According to PBEsol, K2ZnGeO4 (I-4) has a conduction-band effective mass of 0.39 m_e.

According to PBEsol, ZnCd2SeTe2 (No. 119) (applied [001]–[100] shear of +1.2%) has a lowest optical phonon frequency at Γ (imaginary shown as negative) of 37.75 cm^-1.

At the LDA level, Sn5GeAs6 (No. 8) (remark: doubtful: it includes the strain energy of another functional's geometry) shows a formation energy per atom of 0.0 eV atom⁻¹.

According to r2SCAN, AlCsF4 (No. 123) has an average electronic part of the relative permittivity of 2.180, a long-wavelength index of refraction (isotropic average) of 1.477 and a linear birefringence (e-ray index minus o-ray index) of -0.025.

According to HSE06, La2MgO4 (No. 74) has a Debye temperature (elastic) of 387.4 K.

At the PET-OMat-S (machine-learned potential) level, Ti6LiZn2Sn3 (C2/m) shows a K0 of 100 GPa.

According to PBEsol, BaTa2O6 (P-31m) has a static dielectric constant of 16. When BaTa2O6 (phase not stated) is measured, the static permittivity is 22 (film).

At the HSE06 level, Cu4Mg4SrBa (No. 65) shows a volume per atom of 24 Å3/atom.

According to TPSSh, Ga2AlP2Sb (No. 8) ((100)-plane biaxial strain: -1%) has a calculated smallest valence-to-conduction band gap at the same k-point of 1.319 eV.

According to r2SCAN, RbK3Na2As2 (P3m1) (-2% uniaxial strain along [11-20]) has a volume per atom of 33 Å3/atom.

At the SevenNet-l3i5 (machine-learned potential) level, In2Ga5As4Sb3 (No. 160) shows an elastic constant C44 of 18.39 GPa, a Hill-averaged Poisson ratio of 0.297, a Vickers hardness predicted by an empirical model of 3.039 GPa, an aggregate compressional wave velocity VP of 3.638 km s⁻¹, a speed of sound (shear waves, polycrystal) of 1.954 km s⁻¹ and a Debye temperature (elastic) of 214.0 K.

According to PBEsol, monoclinic BiBa2SbO6 (uniaxial strain ∥ [100]: +3%) has a volume per atom of 16 Å3/atom. Experimentally, unstrained BiBa2SbO6 (C2/m) has a volume of 15.54 Å³/atom (diffraction).